TASK predicts that Sr2OI2 (space group Ibam) has a calculated band gap of 5.2 eV.

HISS predicts that Ge3S5Te (space group P31m) has a calculated band gap of 1.0 eV.

B3LYP gives F8Na6Sr (space group R-3) a calculated band gap of 7.9 eV.

GW (G0W0@PBEsol) predicts that α-AlF3 (space group R-3c) has a calculated band gap of 12.7 eV. As measured, it has a band gap of 11.0 eV (approximate value).

PBEsol+SOC gives Ca4CdCuO6 (space group C2/m) a calculated band gap of 0.3 eV.

AM05 gives Ag3P11 (space group Cm) a calculated band gap of 0.7 eV.

HSE06 predicts that RbAgS (space group P63/mmc) has a calculated band gap of 1.3 eV.

r2SCAN+D3(BJ) gives Se2Zr (space group R3m) a calculated band gap of 0.2 eV. Experiment gives Se2Zr (1T, P-3m1) a band gap of 1.2 eV.

HSE06+D3(BJ) predicts that Hf2Se4TaTe2 (space group P3m1) (uniaxially strained by +1% along [1-100], zero transverse strain) has a calculated band gap of 0.0 eV.

r²SCAN gives InMnPd2 (space group Fm-3m) (-1.5% (001) biaxial strain) a calculated band gap of 0.0 eV.

r²SCAN gives Ga4SSb2Sn (space group I-42m) a calculated band gap of 0.4 eV.

r²SCAN gives BO3PSr3 (space group P6_3/mmc) a calculated band gap of 2.6 eV.